Simulation summary

Crystal  Symmetry  System  measured  Method  Remark  Result
In4PSb3  No. 115  -  -  DFT-PBEsol  without LO-TO splitting  highest Γ-point phonon frequency 270 cm^-1
HfZrO4  No. 115  -  -  PET-OMat-S (machine-learned potential)  -  wavenumber of the lowest-lying optical phonon at the Brillouin zone centre (negative if imaginary) 73.43 cm^-1
CoMgCr4O8  No. 216  -  -  PET-OMat-S (machine-learned potential)  not the ground state; without LO-TO splitting  highest Γ-point phonon frequency 649 cm^-1
Ni3Sn4  C2/m  -1% uniaxial strain along [010]  unstrained Ni3Sn4 (C2/m): volume = 17.86 Å³/atom (diffraction)  DFT-PBE  -  V/N 18 Å3/atom
CaAgAs  No. 189  (0001) biaxial strain, ε = +1.6%  -  DFT-PBE  -  computed energy band gap 0.0 eV
Ga3PAs2  No. 156  under an applied pressure of 4 GPa  -  DFT-PBE  -  V/N 22 Å3/atom
In3AlGa2Se6  -  freestanding sheet, biaxial strain ε∥ = +4.8%  -  DFT-PBEsol  -  hole effective mass (harmonic mean over directions) 1.588 mₑ; strain energy per atom 32.26 meV/atom; mean in-plane 2D stress (positive = tensile) 3.051 N/m
Th2N2BrCl  No. 11  (001) biaxial strain, ε = -1.5%  -  DFT-r2SCAN  -  strain energy per atom 3.886 meV/atom; average in-plane stress (tensile positive) -2.093 GPa
matlockite-type CaHBr  -  -  -  SevenNet-l3i5+D3(BJ) (machine-learned potential)  without LO-TO splitting  highest Γ-point phonon frequency 1172 cm^-1
KNaNiF4  I4mm  -1% uniaxial strain along [110]  -  DFT-PBEsol  -  net magnetization 0.3 Bohr magnetons per atom
MoTaS4  No. 187  under an applied pressure of 1 GPa  -  r2SCAN+rVV10  -  density of states within about 0.2 eV of the Fermi energy 0.374 states/eV per atom
SnWO5  Cc  at 4 GPa  -  DFT-PBEsol  -  V/N 12 Å3/atom
Ga5PSb4  No. 123  under an applied pressure of 4.5 GPa  -  DFT-r2SCAN  doubtful  cell length c 16.31 Å
Ag2LaNdO4  No. 119  -  -  MACE-MPA-0 (machine-learned potential)  without LO-TO splitting  highest Γ-point phonon frequency 342 cm^-1
ScGaN2  R-3m  -  -  AM05  -  computed Eg^dir 1.196 eV
Ga3AlAs4  No. 8  (001) biaxial strain, ε = +0.5%  -  DFT-PBEsol  -  V/N 23 Å3/atom
3R-NbSe2  -  (0001) biaxial strain, ε = -4.5%  unstrained NbSe2 (R3m): volume = 21.62 Å³/atom (diffraction)  PBE+D3(BJ)  -  V/N 19 Å3/atom
Pt2PdNiSi4  No. 6  -  -  PET-OMat-S (machine-learned potential)  -  formation energy per atom -0.6 eV/atom
ZrMnAuIn  P4mm  +2% biaxial strain in the (110) plane  -  DFT-PBE  -  length of lattice vector a 3.472 Å; cell length c 6.543 Å; theoretical density 9.648 g cm⁻³; ⟨dNN⟩ 2.871 Å; minimum first-shell coordination distance d_min of In 2.926 Å; longest center-to-vertex distance in the In coordination polyhedron 3.472 Å
BaSrHf2O6  No. 123  under an applied pressure of 6 GPa  -  DFT-PBE  -  electron effective mass m* 0.47 mₑ
Ag4In  No. 187  (0001) biaxial strain, ε = +3.6%  -  SevenNet-l3i5 (machine-learned potential)  -  strain energy per atom 11.49 meV/atom; average in-plane stress (tensile positive) 2.402 GPa
Cd4S3Se  Cm  at 2 GPa  -  DFT-PBE  -  V/N 26 Å3/atom
CdSnO3  No. 12  (100) biaxial strain, ε = +1.6%  -  DFT-PBEsol  -  V/N 14 Å3/atom
fluorite-type NbH2  -  -  -  DFT-r2SCAN  -  density of states within about 0.2 eV of the Fermi energy 0.320 states/eV per atom; mean Fermi velocity ⟨vF⟩ 5.639 10⁵ m/s
Ti2Ni2AlSb  No. 160  (0001) biaxial strain, ε = -1.6%  -  PET-OMat-S (machine-learned potential)  -  strain energy per atom 6.467 meV/atom; average in-plane stress (tensile positive) -4.018 GPa
zinc-blende InP  F-43m  +2% biaxial strain in the (001) plane  unstrained InP (F-43m): electron mass = 0.077 m_e (conductivity)  SCAN  -  electron effective mass m* 0.05 mₑ
Mg2PdAg  No. 123  (110) biaxial strain, ε = +3.6%  -  DFT-PBEsol  -  wavenumber of the lowest-lying optical phonon at the Brillouin zone centre (negative if imaginary) 81.19 cm^-1
MgZnO2  No. 156  uniaxial strain ∥ [0001]: -1.5%  -  rigid-ion Morse (force field)  -  strain energy per atom 0.531 meV/atom; uniaxial stress (tension positive) -0.888 GPa
K2Mn2O3  No. 14  -  -  PET-OMat-S (machine-learned potential)  -  V/N 17 Å3/atom
KSb2  Fd-3m  -  -  DFT-PBEsol  doubtful  density of states within about 0.2 eV of the Fermi energy 0.844 states/eV per atom
KSn2Br5  I4/mcm  -  -  HSE06@PBE  -  computed energy band gap 3.1 eV
TiNbGe2Si2  F222  +1% uniaxial strain along [010]  -  DFT-PBE  -  density of states within about 0.2 eV of the Fermi energy 0.302 states/eV per atom; strain energy per atom 1.267 meV/atom; uniaxial stress (tension positive) 2.486 GPa